First-principles data

Formula & Symmetry & System & observed & Theory & Remark & Result \\
\hline
Te$_{2}$Se & P6$_{3}$mc, no. 186 & +2% [1-100] uniaxial strain & - & HSE06+D3 & - & cell length c 12.57 Å; ρ$_{calc}$ 6.151 g cm⁻³; average nearest-neighbor distance 2.865 Å; shortest Te nearest-neighbour distance 2.812 Å; maximum first-shell Te–neighbour separation r$_{max}$ 2.988 Å; average transverse strain -0.600 % \\
ZnCdN$_{12}$ & P1, no. 1 & - & - & DFT (r2SCAN) & doubtful & cell length c 7.327 Å \\
NiCoS$_{2}$ & P-4m2, no. 115 & +1.5% [100] uniaxial strain & - & rVV10 & - & cell length c 4.868 Å; ρ$_{calc}$ 4.510 g cm⁻³; average nearest-neighbor distance 2.230 Å; shortest S nearest-neighbour distance 2.230 Å; maximum first-shell S–neighbour separation r$_{max}$ 2.236 Å; average transverse strain -0.535 % \\
Sn2AsS & R-3m & -2.4% uniaxial strain along [11-20] & - & DFT-PBEsol & - & cell length c 20.07 Å; ρ$_{calc}$ 6.174 g cm⁻³; average nearest-neighbor distance 2.836 Å; shortest Sn nearest-neighbour distance 2.832 Å; maximum first-shell Sn–neighbour separation r$_{max}$ 2.897 Å; average transverse strain 0.906 % \\
scheelite-type LuVO4 & I41/a & -2.4% biaxial strain in the (110) plane & LuVO4 (zircon-type, I41/amd): density 6.266 g/cm³ (single crystal, 296 K, X-ray density, single-crystal X-ray diffraction) & DFT (r2SCAN) & - & cell length c 10.73 Å; ρ$_{calc}$ 7.272 g cm⁻³; average nearest-neighbor distance 1.812 Å; shortest V nearest-neighbour distance 1.708 Å; maximum first-shell V–neighbour separation r$_{max}$ 1.737 Å; lattice strain Δd/d$_{0}$ of the (110) planes 2.420 % \\
hexagonal gadolinium oxide & - & under biaxial strain of -1.2% in the (10-10) plane & unstrained Gd2O3 (phase not stated): density 7.41 g/cm³ (theoretical (fully dense)) & DFT-PBEsol & - & cell length c 5.764 Å; ρ$_{calc}$ 8.772 g cm⁻³; average nearest-neighbor distance 2.289 Å; shortest O nearest-neighbour distance 2.227 Å; maximum first-shell O–neighbour separation r$_{max}$ 2.637 Å; lattice strain Δd/d$_{0}$ of the (10-10) planes 1.530 % \\
TlAsF$_{6}$ (thallium hexafluoroarsenate) & R-3, no. 148 & under biaxial strain of +3% in the (11-20) plane & unstrained TlAsF6 (R-3): a = 7.508, c = 7.674 Å (single crystal, 200 K, single-crystal X-ray diffraction) & DFT (r2SCAN) & - & cell length c 7.751 Å; ρ$_{calc}$ 5.177 g cm⁻³ \\
TiPdGe & P-62m, no. 189 & -0.5% [11-20] uniaxial strain & unstrained TiPdGe (P-62m): a = 6.603, c = 3.7 Å (293 K, diffraction) & DFT (r2SCAN) & - & cell length c 3.727 Å; ρ$_{calc}$ 8.091 g cm⁻³; average nearest-neighbor distance 2.558 Å; shortest Ge nearest-neighbour distance 2.471 Å; maximum first-shell Ge–neighbour separation r$_{max}$ 2.725 Å; average transverse strain 0.182 % \\